First-principles data

| Compound | Space group | Theory | Enthalpy of formation [eV atom⁻¹] | measured |
|---|---|---|---|---|
| HfTcSb | I4/mmm | r2SCAN | -0.5 | - |
| YTe5 | P4/nmm | PBE | -0.6 | - |
| Pd2CuGa | Cmcm | r2SCAN | -0.5 | - |
| NaCuTe | Pnma | HSE06 | -0.6 | - |
| NASICON-type Li3V2(PO4)3 | R-3 | r2SCAN+U | -2.6 | - |
| Ba2HgCd2Bi3 | Cmcm | r2SCAN+rVV10 | -0.6 | - |
| RuBe3 | Pm-3m | PBE | -0.3 | - |
| YRh2Zn3 | Pma2 | r2SCAN | -0.6 | - |
| Hf2TiSb | I-4 | r2SCAN | -0.4 | - |
| GaSeBr | Pca21 | HSE06+D3 | -0.8 | - |
| RuOsSi2 | Fm-3m | PBEsol | -0.6 | - |
| Na3Cu3N2 | R32 | r2SCAN | 0.0 | - |
| YbAuIn | P-62m | r2SCAN | -0.8 | - |
| YInS3 | R3m | r2SCAN+rVV10 | -1.5 | - |
| KSbP2S6 | P21 | r2SCAN+rVV10 | -0.6 | - |
| ordered Ba0.5Sr0.5Si2 | I-4m2 | r2SCAN | -0.4 | - |
| V2O5 | Pnma | r2SCAN+rVV10 | -2.5 | V2O5 (Pmmn): formation enthalpy -373 kcal/mol (298 K) |
| RbZnSb2 | P21/c | r2SCAN | -0.3 | - |
| TlSnAs | R3m | r2SCAN+rVV10 | -0.1 | - |
| Ti3O | R-3c | r2SCAN | -1.5 | - |
| cubic Ag2O | - | HSE06 | -0.1 | formation enthalpy -31 kJ/mol (298 K, Kubaschewski thermochemical tables) |
| YbSn | P4/mmm | r2SCAN | -0.7 | - |
| SbOCl | C2/m | r2SCAN+D4 | -1.3 | SbOCl (P21/c): formation enthalpy -374 kJ/mol |
| KInS2 | R-3m | HSE06 | -1.0 | - |